HfAl2PbO6 (No. 123); LAK; me* 0.58 mₑ
NaCl-type MoN, at the lattice parameters of TiN; DFT-PBEsol; average nearest-neighbor distance 2.103 Å; average of the 6 shortest interatomic distances from the Mo site 2.103 Å
Al4W (No. 87), under biaxial strain of -2.4% in the (100) plane; SevenNet-0 (machine-learned potential); strain energy per atom 4.588 meV per atom; average in-plane normal stress (+ tensile, − compressive) -2.070 GPa
Zr2GaTlO6 (No. 38); SevenNet-0 (machine-learned potential) (remark: without LO-TO splitting); ω_max(Γ) 840 1/cm
NbLiO3 (No. 127); SCAN; average volume per atom 11.6 Å3/atom; vs experimental value: NbLiO3 (R3c): volume = 10.62 Å³/atom (300 K, diffraction)
CoPd5Si2Ge (No. 6); DFT-PBE; N(E) within ~0.2 eV of EF 0.458 states/eV per atom
InScYN3 (No. 6); MACE-MPA-0 (machine-learned potential); ΔEf -1.10 eV/atom
GaB5N5As (No. 156); r²SCAN+rVV10; average volume per atom 9.5 Å3/atom
cubic SnNb3; PET-MAD-S 1.6 (machine-learned potential); average volume per atom 18.8 Å3/atom; vs experimental value: volume = 18.64 Å³/atom (diffraction)
MgZnGe2O6 (R3); DFT (LDA) (remark: doubtful: it includes the strain energy of another functional's geometry); ΔEf -2.21 eV/atom
Al4Te2SeS (No. 156), under biaxial strain of -1.5% in the (0001) plane; r²SCAN+D4; theoretical smallest valence-to-conduction band gap at the same k-point 1.964 eV
BiO2 (No. 136), +3.6% uniaxial strain parallel to [001]; WC; N(E) within ~0.2 eV of EF 0.369 states/eV per atom
rock-salt NaH, +1.2% uniaxial strain parallel to [001]; PBE+D3(BJ) (remark: without LO-TO splitting); ω_max(Γ) 574 1/cm; vs experimental value: unstrained NaH (Fm-3m): highest zone-centre phonon = 500.3 cm⁻¹ (powder, zone-centre TO phonon)
Ge4SSe3 (Pm); rev-vdW-DF2; theoretical band gap 0.76 eV; vs experimental value: GeS0.25Se0.75 (alloy, Pnma): band gap = 1.27 eV (nanostructure, diffuse reflectance)
Al2InN3 (No. 186); DFT-PBEsol; mh* (harmonic average over directions) 0.725 mₑ
GeTiO4 (No. 149), at the lattice parameters of GeSiO4; DFT (LDA); theoretical band gap 4.04 eV
simple cubic Sb, 6 GPa; DFT-r2SCAN; a-axis length 3.003 Å; ρ 7.466 g cm⁻³; average nearest-neighbor distance 3.003 Å; d_min(Sb–first shell) 3.003 Å; maximum distance from Sb to its first-shell neighbors 3.003 Å; relative change in volume ΔV/V0 -7.949 %; vs experimental value: Sb (Pm-3m) at ambient pressure: a = 3.16 Å (diffraction); Sb (grey, R-3m) at ambient pressure: density = 6.68 g/cm³ (293 K)
NiMn (No. 38), +3% uniaxial strain parallel to [010]; DFT-PBEsol (remark: doubtful: the average over energy may be far from the value at the Fermi level itself, and can even change the other way); N(E) within ~0.4 eV of EF 1.243 states/eV per atom
Hf2ScKO6 (No. 38); mBJ; theoretical smallest valence-to-conduction band gap at the same k-point 4.916 eV
HfGeSi2O8 (No. 143); DFT-PBE (remark: doubtful); mh* (harmonic average over directions) 2.410 mₑ
W2SSe3, ultrathin sheet; DFT-r2SCAN; me* 0.33 mₑ
Sb2SeTe2 (R3m); r²SCAN0; theoretical smallest valence-to-conduction band gap at the same k-point 0.840 eV; vs experimental value: Sb2SeTe2 (R-3m): band gap = 0.34 eV (296 K, optical transmission)
PbZrBa2O6 (No. 123); DFT-PBEsol; a-axis length 4.232 Å; cell parameter along the c axis 8.420 Å; ρ 7.368 g cm⁻³; average nearest-neighbor distance 2.270 Å; d_min(Zr–first shell) 2.056 Å; maximum distance from Zr to its first-shell neighbors 2.116 Å
LiMn2AsO6 (Cmm2); PBE+U; ΔEf -1.62 eV/atom
Hf2ZrTiS8 (P-42m); DFT-PBE (remark: doubtful); mh* (harmonic average over directions) 0.849 mₑ
WTa3C2 (No. 164), P-3m1 ordering, 25% unlike pairs; DFT-PBEsol; average volume per atom 13.3 Å3/atom
TlMo3Te3 (No. 176); PET-OMat-S (machine-learned potential); average volume per atom 27.0 Å3/atom; vs experimental value: volume = 25.20 Å³/atom (diffraction)
Ti2SrBaO6 (No. 225), +1% uniaxial strain parallel to [110]; DFT-PBE; strain energy per atom 1.011 meV per atom; uniaxial stress (+ tensile, − compressive) 2.644 GPa
β-BiI (No. 12); PBE+D3(BJ); ΔEf -0.51 eV/atom; vs experimental value: formation enthalpy = -13.33 kcal/mol (298 K)
WHfLi2O6 (No. 146); DFT-PBE; mh* (harmonic average over directions) 2.362 mₑ
MgZrO3 (Cm), -2.4% biaxial strain in the (001) plane; CHGNet 0.3.0 (machine-learned potential); average volume per atom 12.2 Å3/atom
Tl4Pt (No. 229), 2 GPa; MACE-MPA-0 (machine-learned potential); Hill shear modulus 4.73 GPa; Young's modulus (Voigt–Reuss–Hill average) 13.70 GPa; elastic stiffness constant C11 71.51 GPa; elastic stiffness constant C12 30.62 GPa; elastic stiffness constant C44 0.57 GPa; νH 0.448